Pb$_{3}$SnS$_{3}$Te (Amm2, no. 38) by DFT (PBEsol) => volume 27.0 Å³ per atom
Mo$_{7}$Co$_{6}$ (R-3m, no. 166), uniaxially strained by +4.5% along [1-100] by HSE06 hybrid DFT => volume 12.9 Å³ per atom
Hg$_{5}$Sn$_{2}$S$_{7}$ (C2/m, no. 12), at 2 gigapascals by r2SCAN meta-GGA => volume 21.2 Å³ per atom
TiRu$_{3}$Al$_{5}$ (Imm2, no. 44), at 5 gigapascals by PET-OMat-S (machine-learned potential) => volume 16.4 Å³ per atom
Sr$_{2}$MgSe$_{3}$ (P-3m1, no. 164) by MS2 => volume 27.0 Å³ per atom
FeCoC (P2/m), spins parallel by DFT (PBEsol) => volume 8.9 Å³ per atom
Zn$_{2}$OCl$_{2}$ (Fddd, no. 70), uniaxially strained by +1.5% along [001] by DFT (PBEsol) => volume 16.6 Å³ per atom
ScZn$_{4}$As$_{2}$ (P4$_{2}$/mnm, no. 136) by r2SCAN meta-GGA => volume 17.9 Å³ per atom
Cu$_{2}$HgZrS$_{2}$Te$_{2}$ (C2, no. 5), uniaxially strained by -2.25% along [001] by DFT (PBEsol) => volume 24.5 Å³ per atom
ZrRh$_{6}$Al (P4/mmm, no. 123), (001) in-plane biaxial strain of +2% by DFT (PBEsol) => volume 14.5 Å³ per atom
Sn6Pb5Si5 (P3m1) by MACE-MPA-0 (machine-learned potential) => volume 32.1 Å³ per atom
TaW$_{3}$Cu$_{2}$ (Cmmm, no. 65) by HSE06 hybrid DFT => volume 15.0 Å³ per atom
SnC$_{6}$Si (Amm2, no. 38), uniaxially strained by +1% along [010] by rev-vdW-DF2 => volume 15.8 Å³ per atom
SrCa$_{2}$MoN$_{4}$ (Pmn2$_{1}$, no. 31), at 8 gigapascals by HSE06 hybrid DFT => volume 14.2 Å³ per atom
Te (tellurium) (R-3, no. 148), at 0.5 gigapascals by r2SCAN meta-GGA => volume 35.4 Å³ per atom [expt.: Te (P3121) at ambient pressure: volume 33.99 Å³/atom (diffraction)]
Ir$_{2}$Sn$_{2}$SeS (Pc, no. 7), (010) in-plane biaxial strain of -2.4% by DFT (PBEsol) => volume 18.7 Å³ per atom